Computed values

Fe2GeNi3 in P-3m1; PBEsol; unit-cell parameter a: 3.971 angstrom; unit-cell parameter c: 9.855 angstrom; ρ: 8.893 g/cm3; mean NN distance: 2.354 angstrom; shortest bond length from Fe to its first coordination sphere: 2.317 angstrom; distance from Fe to its farthest first-shell neighbor: 2.690 angstrom
Co5Cu3 in R-3m, biaxially strained by +2.25% in the (0001) plane; PBEsol; unit-cell parameter a: 5.055 angstrom; unit-cell parameter c: 12.02 angstrom; ρ: 9.090 g/cm3; mean NN distance: 2.478 angstrom; shortest bond length from Co to its first coordination sphere: 2.478 angstrom; distance from Co to its farthest first-shell neighbor: 2.528 angstrom
Nb3Mo3PbGe in R3, +3% uniaxial strain along [0001]; r2SCAN; unit-cell parameter a: 7.202 angstrom; unit-cell parameter c: 9.190 angstrom; ρ: 10.21 g/cm3; mean NN distance: 2.595 angstrom; shortest bond length from Ge to its first coordination sphere: 2.837 angstrom; distance from Ge to its farthest first-shell neighbor: 2.909 angstrom
Al6MgSc in P4/mmm, biaxially strained by +0.5% in the (001) plane; r2SCAN; unit-cell parameter a: 5.823 angstrom; ρ: 2.772 g/cm3; mean NN distance: 2.896 angstrom; out-of-plane strain ε_⊥ for the (001) orientation: -0.252 %
cubic germanium telluride in Fm-3m, 2 GPa; r2SCAN; unit-cell parameter a: 5.907 angstrom; ρ: 6.453 g/cm3; mean NN distance: 2.953 angstrom; shortest bond length from Ge to its first coordination sphere: 2.953 angstrom; distance from Ge to its farthest first-shell neighbor: 2.953 angstrom; relative volume change: -3.467 %; vs experiment: GeTe (NaCl type, Fm-3m) at ambient pressure: density = 5.97 g/cm³ (solid at the melting point); GeTe (rocksalt, Fm-3m) at ambient pressure: a = 6.01 Å
Ba2MnP2O8 in C2/m, +0.8% biaxial strain in the (001) plane; HSE06; unit-cell parameter a: 12.30 angstrom; b-axis lattice constant: 5.334 angstrom; unit-cell parameter c: 6.864 angstrom; ρ: 3.968 g/cm3; mean NN distance: 1.759 angstrom; shortest bond length from O to its first coordination sphere: 1.524 angstrom
Ge3SnTe4 in Pmmm, 1 GPa; r2SCAN; unit-cell parameter a: 4.260 angstrom; b-axis lattice constant: 6.046 angstrom; unit-cell parameter c: 8.550 angstrom; ρ: 6.387 g/cm3; mean NN distance: 2.985 angstrom; shortest bond length from Ge to its first coordination sphere: 2.945 angstrom
VRh3 in Pm-3m, +0.8% biaxial strain in the (111) plane; r2SCAN; unit-cell parameter a: 3.794 angstrom; ρ: 10.94 g/cm3; mean NN distance: 2.672 angstrom; shortest bond length from V to its first coordination sphere: 2.672 angstrom; distance from V to its farthest first-shell neighbor: 2.693 angstrom; out-of-plane strain ε_⊥ for the (111) orientation: -0.395 %; vs experiment: unstrained VRh3 (L1_2, Pm-3m): a = 3.795 Å
cubic calcium fluoride, uniaxial [111] strain of -1%; HSE06; unit-cell parameter a: 5.462 angstrom; ρ: 3.183 g/cm3; mean NN distance: 2.349 angstrom; shortest bond length from Ca to its first coordination sphere: 2.349 angstrom; distance from Ca to its farthest first-shell neighbor: 2.370 angstrom; average transverse strain: 0.329 %; vs experiment: unstrained CaF2 (cubic, Fm-3m): density = 3.18 g/cm³ (293 K); unstrained CaF2 (fluorite, Fm-3m): a = 5.463 Å
GdNbO4 in C2/c, +1% biaxial strain in the (001) plane; PBEsol; unit-cell parameter a: 7.123 angstrom; b-axis lattice constant: 11.14 angstrom; unit-cell parameter c: 5.093 angstrom; ρ: 6.920 g/cm3; mean NN distance: 1.956 angstrom; shortest bond length from O to its first coordination sphere: 1.855 angstrom; vs experiment: GdNbO4 (C2/c): b = 11.09 Å (diffraction, on the paper's own axes)
S7SeSn3Ti in R3m; HSE06; unit-cell parameter a: 7.438 angstrom; unit-cell parameter c: 17.40 angstrom; ρ: 4.226 g/cm3; mean NN distance: 2.509 angstrom; shortest bond length from Sn to its first coordination sphere: 2.562 angstrom; distance from Sn to its farthest first-shell neighbor: 2.669 angstrom
Ag6Pd in R-3m; PBEsol; unit-cell parameter a: 4.525 angstrom; unit-cell parameter c: 19.41 angstrom; ρ: 10.91 g/cm3; mean NN distance: 2.753 angstrom
Ca7Ni4Sr in P1, biaxially strained by +1.5% in the (100) plane; r2SCAN; unit-cell parameter a: 7.269 angstrom; b-axis lattice constant: 7.367 angstrom; unit-cell parameter c: 7.933 angstrom; ρ: 2.734 g/cm3; mean NN distance: 2.719 angstrom; shortest bond length from Ni to its first coordination sphere: 2.308 angstrom
L10 AuCu in P4/mmm, uniaxial [110] strain of -0.8%; r2SCAN; unit-cell parameter a: 2.826 angstrom; unit-cell parameter c: 3.631 angstrom; ρ: 14.91 g/cm3; mean NN distance: 2.694 angstrom; shortest bond length from Cu to its first coordination sphere: 2.694 angstrom; distance from Cu to its farthest first-shell neighbor: 2.826 angstrom; vs experiment: unstrained AuCu (tetra-auricupride, P4/mmm): density = 15.03 g/cm³; unstrained AuCu (P4/mmm): a = 2.8, c = 3.67 Å (X-ray diffraction)
K4NiPdS4 in C2/m, biaxially strained by -2.4% in the (001) plane; HSE06; unit-cell parameter a: 9.820 angstrom; b-axis lattice constant: 6.970 angstrom; unit-cell parameter c: 7.062 angstrom; ρ: 3.257 g/cm3; mean NN distance: 2.632 angstrom; shortest bond length from Pd to its first coordination sphere: 2.366 angstrom
Hf4ZrSTe9 in Cm; r²SCAN+rVV10; unit-cell parameter a: 24.51 angstrom; b-axis lattice constant: 3.938 angstrom; unit-cell parameter c: 9.609 angstrom; ρ: 7.266 g/cm3; mean NN distance: 2.810 angstrom; cell angle beta (conventional cell): 101.9 degrees
Al3Au2GaMn2Rh4Ti4 in Fmm2, uniaxial [010] strain of +1.5%; r2SCAN; unit-cell parameter a: 8.476 angstrom; b-axis lattice constant: 8.621 angstrom; unit-cell parameter c: 12.47 angstrom; ρ: 9.165 g/cm3; mean NN distance: 2.594 angstrom; shortest bond length from Al to its first coordination sphere: 2.587 angstrom
CmO2 in Fm-3m, biaxially strained by -1% in the (111) plane; PBEsol; unit-cell parameter a: 5.340 angstrom; ρ: 12.18 g/cm3; mean NN distance: 2.302 angstrom; shortest Cm nearest-neighbour distance: 2.302 angstrom; longest Cm bond length in the first coordination shell: 2.341 angstrom; out-of-plane strain ε_⊥ for the (111) orientation: 1.278 %
MoS3Sr in Pm-3m, 3 GPa; r2SCAN; unit-cell parameter a: 4.706 angstrom; ρ: 4.457 g/cm3; mean NN distance: 2.548 angstrom; shortest bond length from Mo to its first coordination sphere: 2.353 angstrom; distance from Mo to its farthest first-shell neighbor: 2.353 angstrom; relative volume change: -2.906 %
gamma-MoC in P-6m2, +1.5% biaxial strain in the (0001) plane; r2SCAN; unit-cell parameter a: 2.954 angstrom; unit-cell parameter c: 2.802 angstrom; ρ: 8.465 g/cm3; mean NN distance: 2.207 angstrom; shortest bond length from Mo to its first coordination sphere: 2.207 angstrom; distance from Mo to its farthest first-shell neighbor: 2.207 angstrom; vs experiment: unstrained MoC (WC type, P-6m2): density = 8.774 g/cm³ (298 K, theoretical, from lattice constants); unstrained MoC (γ, Bh, P-6m2): a = 2.91, c = 2.82 Å
Cd5FeZr6 in Immm; r2SCAN; unit-cell parameter a: 4.864 angstrom; b-axis lattice constant: 7.073 angstrom; unit-cell parameter c: 14.39 angstrom; ρ: 7.815 g/cm3; mean NN distance: 2.848 angstrom; shortest bond length from Zr to its first coordination sphere: 2.677 angstrom
IrTi5 in C2/m; r2SCAN; unit-cell parameter a: 10.12 angstrom; b-axis lattice constant: 3.063 angstrom; unit-cell parameter c: 6.668 angstrom; ρ: 7.373 g/cm3; mean NN distance: 2.682 angstrom; cell angle beta (conventional cell): 109.8 degrees
Cu3Pt in P4/nmm; r2SCAN; unit-cell parameter a: 2.723 angstrom; unit-cell parameter c: 13.50 angstrom; ρ: 12.80 g/cm3; mean NN distance: 2.519 angstrom; shortest bond length from Pt to its first coordination sphere: 2.622 angstrom; distance from Pt to its farthest first-shell neighbor: 2.827 angstrom
silicon tetrachloride (SiCl4) in I-43m, 0.5 GPa; HSE06+D3; unit-cell parameter a: 6.888 angstrom; ρ: 1.727 g/cm3; mean NN distance: 2.013 angstrom; shortest bond length from Cl to its first coordination sphere: 2.013 angstrom; distance from Cl to its farthest first-shell neighbor: 2.013 angstrom; relative volume change: -10.91 %; vs experiment: SiCl4 (phase not stated) at ambient pressure: density = 1.9 g/cm³ (176 K)